B4CCl6O in R3m, at 0.5 GPa
functional: r²SCAN+D3(BJ)
remark: doubtful
mean electron effective mass: 2.07 m_e

FeGa2HfMn in I-4m2
functional: PBEsol
remark: doubtful: the cell is unstable against strain in DFT
elastic constant C11: 119.2 GPa
elastic constant C12: 219.2 GPa
elastic constant C13: 111.1 GPa
elastic constant C33: 224.4 GPa
elastic constant C44: 80.25 GPa

GdSn in Pm-3m
functional: HSE06
calculated band gap: 0.00 eV

BGaIn2N4 in I-42m
functional: PET-OMAD-S (machine-learned potential)
shear modulus (Hill average): 90.86 GPa
Young's modulus (Hill average): 233.2 GPa
elastic constant C11: 253.9 GPa
elastic constant C12: 132.5 GPa
elastic constant C13: 142.3 GPa
elastic constant C33: 277.3 GPa

AlRh4Sc2Tl in P4/mmm
functional: MACE-MPA-0 (machine-learned potential)
shear modulus (Hill average): 62.01 GPa
Young's modulus (Hill average): 164.3 GPa
elastic constant C11: 252.2 GPa
elastic constant C12: 90.16 GPa
elastic constant C13: 136.8 GPa
elastic constant C33: 179.1 GPa

Cd4Mg3S2Se5 in R3m, +2.4% (11-20) biaxial strain
functional: vdW-DF3-opt1
volume: 21.6 Å³/atom

F2Pb in P4/nmm
functional: HSE06
volume: 15.9 Å³/atom
measured: F2Pb (Fm-3m): volume = 17.46 Å³/atom (diffraction)

Pt3Pd4 in R3, on the lattice of Pt3Ni4
functional: PBEsol
elastic constant C33: 746.2 GPa
elastic constant C44: 104.1 GPa
Poisson's ratio (Hill average): 0.387
longitudinal speed of sound in a polycrystal: 6.002 km/s
transverse speed of sound in a polycrystal: 2.578 km/s
elastic Debye temperature: 372.8 K

BiO4P in Cmcm
functional: HSE06
onset of strong absorption (10 per μm): 5.109 eV
reflectance at 589 nm: 10.06 %
refractive index at 589 nm: 1.929
extinction coefficient at 589 nm: 0.000
refractive index at 193 nm: 2.149
extinction coefficient at 193 nm: 0.725

HfLa2Pt4Ti2Zr in C222, with the lattice vectors of La2Sc2HfZrPt4
functional: r2SCAN
bulk modulus: 100 GPa

As2Be4CsP in C2/m
functional: PBEsol
remark: doubtful: it relaxed to a cell whose proportions differ from the given one's by over 8%
formation energy: -0.22 eV/atom

Ge3PbSSe3 in Cm
functional: vdW-DF2
calculated band gap: 0.84 eV

Cd2Zn5Te7 in R3m
functional: bond-order (force field)
elastic constant C44: 20.44 GPa
Poisson's ratio (Hill average): 0.327
longitudinal speed of sound in a polycrystal: 3.479 km/s
transverse speed of sound in a polycrystal: 1.764 km/s
elastic Debye temperature: 191.3 K

wolframite-type O4WZn, at 20 GPa
functional: PBEsol
calculated band gap: 2.68 eV

Sc2Hf5ZrN8 in I4/mmm, -1% biaxial strain in the (110) plane
functional: PBEsol
density of states within about 0.4 eV of the Fermi level: 0.278 states/eV per atom
energy relative to the unstrained cell: 4.939 meV/atom
mean in-plane stress, positive in tension: -7.000 GPa

GePdS in Pca21, +1.5% (010) biaxial strain
functional: mBJ
onset of strong absorption (10 per μm): 1.012 eV
reflectance at 589 nm: 52.79 %
refractive index at 589 nm: 4.800
extinction coefficient at 589 nm: 2.652
refractive index at 193 nm: 1.412
extinction coefficient at 193 nm: 1.699

Mo3S4Se2 in P3m1
functional: HSE06+D3(BJ)
remark: doubtful: it includes the strain energy of another functional's geometry
formation energy: -0.92 eV/atom

AgAuLi2Sb4 in P1
functional: PBEsol
volume: 23.0 Å³/atom

hexagonal diamond Si in P63/mmc, -1.2% (11-20) biaxial strain
functional: SCC-DFTB (tight binding)
volume: 20.0 Å³/atom
measured: unstrained Si (Fd-3m): volume = 20.02 Å³/atom (diffraction)

CCrMnSc2Si2 in Cm, Cm configuration, 100% heteroatomic pairs
functional: r2SCAN
remark: doubtful
volume: 14.5 Å³/atom

MnNaO5P in P-1, strained +3% in shear between [001] and [010]
functional: r2SCAN
net magnetic moment: 0.00 μB/atom

MnRh2Al4 in P4/mmm, on the lattice of MnRh2Cd4
functional: vdW-DF2
net magnetic moment: 0.00 μB/atom

B5Bi2PSb2 in I-4m2
functional: N12
remark: doubtful: it includes the strain energy of another functional's geometry
formation energy: 0.48 eV/atom

FeGaHfPd in I-4m2, strained +2.4% in shear between [001] and [110]
functional: HSE06
net magnetic moment: 0.00 μB/atom

Br4GeK2 in I4/mmm
functional: PBEsol
hole mass (harmonic mean over directions): 0.133 m_e
shear modulus (Hill average): 7.93 GPa
Young's modulus (Hill average): 20.93 GPa
elastic constant C11: 46.31 GPa
elastic constant C12: 4.52 GPa

BrF2NaSn in P21/m
functional: PBEsol
remark: doubtful
mean electron effective mass: 0.64 m_e

Zn2Ni12CuAg in Cmmm
functional: PBEsol
volume: 11.1 Å³/atom

HfSi3S8 in C2/m
functional: PBEsol
volume: 17.8 Å³/atom

AgBa2CoN in P4/mmm
functional: r2SCAN
lattice constant a: 5.799 Å
lattice constant c: 3.526 Å
density: 6.378 g/cm³
mean distance to the nearest neighbour: 2.544 Å

Al8P5As3 in Amm2
functional: HSE06
density: 2.889 g/cm³
mean distance to the nearest neighbour: 2.394 Å
lattice constant a: 3.926 Å
lattice constant b: 7.853 Å
lattice constant c: 22.20 Å
mean distance from the As site to its 4 nearest neighbours: 2.441 Å

Cd2Pb in Fm-3m
functional: vdW-DF-cx
density of states within about 0.2 eV of the Fermi level: 0.307 states/eV per atom
mean Fermi velocity: 9.865 10⁵ m/s
elastic constant C11: 40.78 GPa
elastic constant C12: 42.54 GPa
elastic constant C44: 0.32 GPa

Ti5Ir3Ga2 in P3m1, on the lattice of Ti5Cu3Ga2
functional: r2SCAN
density of states within about 0.2 eV of the Fermi level: 0.947 states/eV per atom